Calculated properties

| crystal | space group | method | remark | Ce spin moment [μ_B] | measured |
|---|---|---|---|---|---|
| CeNi2Al3 | P6/mmm | rev-vdW-DF2 | - | 0.00 | - |
| CeTe$_{3}$ | Cmcm, #63 | RPBE | it relaxed far from the starting structure | 0.75 | - |
| tetragonal CeC$_{2}$ | I4/mmm, #139 | GGA-PBE | - | 0.00 | ordered moment 1.74 μB (for Ce, at 5 K, by neutron diffraction, on a powder) |
| CeNiC$_{2}$ | Amm2, #38 | r²SCAN | - | 0.76 | ordered moment 0.25 μB (orthorhombic CeNiC2 type, for Ce, neutron diffraction) |